First-principles data

Task: estimate the GFN1-xTB (tight binding) result for WS2 (#194).
Answer: directionally averaged hole effective mass (harmonic mean) 0.640 mₑ
Experimentally, WS2 (single-layer 2H, P63/mmc) has a hole mass of 0.45 m_e (monolayer, doped, 85 K, ARPES).

Q: What does GGA-PBE give for BaPbZrSnO6 (#99) (remark: doubtful)?
A: The directionally averaged hole effective mass (harmonic mean) is 1.786 mₑ.

Q: What does GGA-PBE give for Sc2Se3 (#62) (biaxially strained by +2% in the (100) plane)?
A: The directionally averaged hole effective mass (harmonic mean) is 0.499 mₑ, the strain energy Es is 6.065 meV atom⁻¹ and the avg. in-plane stress (+ = tension) is 2.261 GPa.

Q: What does GGA-PBE give for Cs4ZrSnI12 (#166) (biaxially strained by +1.5% in the (11-20) plane) (remark: doubtful)?
A: The directionally averaged hole effective mass (harmonic mean) is 1.035 mₑ.

Task: estimate the r²SCAN result for a freestanding sheet of GaTe (using the GaSe cell parameters).
Answer: directionally averaged hole effective mass (harmonic mean) 0.180 mₑ

Q: What does LDA give for Pb2SnTiO6 (R3m) (-1.6% uniaxial strain along [0001])?
A: The directionally averaged hole effective mass (harmonic mean) is 0.797 mₑ.

Task: estimate the GGA-PBEsol result for LiBiV4O12 (#2) (at p = 2.5 GPa).
Answer: directionally averaged hole effective mass (harmonic mean) 0.911 mₑ

Task: estimate the GGA-PBE result for ordered Cd0.25Zn0.75S (#156) (uniaxial strain ε = +1.2% along [1-100]).
Answer: directionally averaged hole effective mass (harmonic mean) 0.487 mₑ

Q: What does GGA-PBEsol give for Pb3ZrTi2O9 (Pmm2) (+0.5% biaxial strain in the (001) plane) (remark: doubtful)?
A: The directionally averaged hole effective mass (harmonic mean) is 0.513 mₑ.

Task: estimate the LDA result for ordered Mg0.75Hg0.25O (#8) (remark: doubtful).
Answer: directionally averaged hole effective mass (harmonic mean) 2.370 mₑ

Q: What does PBEsol+D3(BJ) give for ordered Si0.5Ge2.5N4 (#6) (biaxially strained by -3% in the (001) plane) (remark: doubtful)?
A: The directionally averaged hole effective mass (harmonic mean) is 3.381 mₑ.

Task: estimate the RPBE result for ZrSi7C8 (#156).
Answer: directionally averaged hole effective mass (harmonic mean) 0.322 mₑ

Task: estimate the GGA-PBE result for ordered Sn0.5Si0.5O2 (#150).
Answer: directionally averaged hole effective mass (harmonic mean) 1.494 mₑ

Task: estimate the GGA-PBEsol result for MgGeZn4O6 (P3m1).
Answer: directionally averaged hole effective mass (harmonic mean) 3.017 mₑ

Task: estimate the GGA-PBEsol result for Sb2O5 (#14) (remark: doubtful).
Answer: directionally averaged hole effective mass (harmonic mean) 0.854 mₑ

Q: What does GGA-PBEsol give for SrPbSn2O6 (#121)?
A: The directionally averaged hole effective mass (harmonic mean) is 1.367 mₑ.

Q: What does LDA give for SnTeO4 (#65)?
A: The directionally averaged hole effective mass (harmonic mean) is 0.608 mₑ.

Task: estimate the LDA result for Sr3ZrTi2O9 (#65) (biaxially strained by -2.25% in the (001) plane) (remark: doubtful).
Answer: directionally averaged hole effective mass (harmonic mean) 1.150 mₑ

Task: estimate the GGA-PBE result for löllingite (FeAs2) (remark: doubtful: the gap is so narrow that the bands may be inverted).
Answer: directionally averaged hole effective mass (harmonic mean) 0.631 mₑ

Task: estimate the SCAN result for KTaO3 (#221) (biaxially strained by -1.2% in the (001) plane) (remark: doubtful).
Answer: directionally averaged hole effective mass (harmonic mean) 1.452 mₑ

Task: estimate the GGA-PBEsol result for GeSiO4 (P21) (+1.6% biaxial strain in the (001) plane, other dimensions held) (remark: doubtful).
Answer: directionally averaged hole effective mass (harmonic mean) 2.801 mₑ

Task: estimate the GGA-PBE result for ordered Sc0.5In0.5N (#166).
Answer: directionally averaged hole effective mass (harmonic mean) 0.424 mₑ

Task: estimate the GGA-PBE result for MgSnAl4O8 (F-43m) (remark: doubtful).
Answer: directionally averaged hole effective mass (harmonic mean) 1.647 mₑ

Task: estimate the GGA-PBE result for CaZrO3 (#99) (remark: doubtful).
Answer: directionally averaged hole effective mass (harmonic mean) 1.637 mₑ